Calculated properties

Task: estimate the PBEsol result for HfNb3Ru2N6 (#156).
Answer: lowest optical phonon at the zone centre (negative if imaginary) -240.9 cm⁻¹

Q: What does HSE06 give for TaAlCu4 (#216)?
A: The lowest optical phonon at the zone centre (negative if imaginary) is 62.71 cm⁻¹.

Q: What does AM05 give for Ta (Im-3m) (+2% uniaxial strain along [001], other dimensions held)?
A: The density of states within about 0.2 eV of the Fermi level is 1.386 states/eV per atom, the mean Fermi velocity is 5.757 10⁵ m/s, the Drude plasma energy (mean over directions) is 8.644 eV, the Drude plasma energy (in the basal plane) is 8.721 eV, the Drude plasma energy (along c) is 8.487 eV and the resistivity times mean free path, ρλ (mean over directions) is 4.339 10⁻¹⁶ Ω m².
Experiment gives unstrained Ta (Im-3m) a plasma energy of 7.2 eV (295 K, Drude fit) and a plasma energy of 6.2 eV.

Q: What does PET-OMAD-S (machine-learned potential) give for Ag2GaBSeS3 (#1)?
A: The volume is 18.9 Å³ per atom.

Q: What does PBEsol give for SrAg2Y (#225) (remark: doubtful: two programs disagree under PBEsol)?
A: The electron-phonon coupling constant λ is 0.431.

Q: What does PBEsol+D4 give for CsHF (#12)?
A: The volume is 21.9 Å³ per atom.

Task: estimate the optB88-vdW result for Cu3Ge (Pm-3m).
Answer: lowest optical phonon at the zone centre (negative if imaginary) 119.4 cm⁻¹

Q: What does r²SCAN give for HgZn7S6Te2 (#156)?
A: The lattice constant a is 3.981 Å, the lattice constant c is 26.20 Å, the density is 5.105 g/cm³, the mean distance to the nearest neighbour is 2.381 Å, the shortest distance from Te to its first shell of neighbours is 2.551 Å and the longest distance from Te to its first shell of neighbours is 2.641 Å.

Q: What does r²SCAN give for Na2KAt3 (#164)?
A: The calculated smallest direct gap is 3.292 eV.

Q: What does r²SCAN give for Bi3SbO2Te4 (#8) (remark: without LO-TO splitting)?
A: The highest zone-center phonon is 558 cm⁻¹.

Q: What does WC give for Ba2PdSe (#166) (remark: doubtful)?
A: The electron effective mass is 0.28 electron masses.

Task: estimate the HSE06 result for K2RuO2F (P-3m1).
Answer: volume 14.1 Å³ per atom

Q: What does PBEsol give for CaLaPd2As2 (#164)?
A: The shear modulus (Hill average) is 35.78 GPa, the Young's modulus (Hill average) is 94.30 GPa, the elastic constant C11 is 177.7 GPa, the elastic constant C12 is 109.0 GPa, the elastic constant C13 is 43.13 GPa and the elastic constant C33 is 98.21 GPa.

Task: estimate the r²SCAN result for Y2Mn2CoCuGe4 (#21).
Answer: volume 17.1 Å³ per atom

Q: What does HSE06 give for HfAu2Cu (#123)?
A: The formation energy is -0.30 eV per atom.

Q: What does HSE06 give for SnGe4Pb (P3m1) (remark: doubtful: it includes the strain energy of another functional's geometry)?
A: The formation energy is 0.15 eV per atom.

Q: What does r²SCAN give for hexagonal FeGe (P6/mmm) (-1.2% uniaxial strain along [1-100])?
A: The lowest optical phonon at the zone centre (negative if imaginary) is 112.7 cm⁻¹.

Task: estimate the PBEsol result for BeCd2ZnTe4 (R3m).
Answer: volume 29.4 Å³ per atom

Q: What does r2SCAN+rVV10 give for PdPt2Te3Se3 (#146)?
A: The formation energy is -0.39 eV per atom.

Q: What does r²SCAN give for Cu7Si (#225)?
A: The lowest optical phonon at the zone centre (negative if imaginary) is 88.45 cm⁻¹.

Task: estimate the PBEsol result for Zr3SiC (#221).
Answer: formation energy -0.52 eV per atom

Task: estimate the MS0 result for BaLaPd2P2 (#164) (at 6 GPa).
Answer: volume 21.3 Å³ per atom

Task: estimate the HSE06+D3(BJ) result for Hf2Br5Cl (#38).
Answer: formation energy -1.71 eV per atom

Q: What does r²SCAN give for BaSrB2Se5 (P1)?
A: The hole mass (harmonic mean over directions) is 0.863 m_e.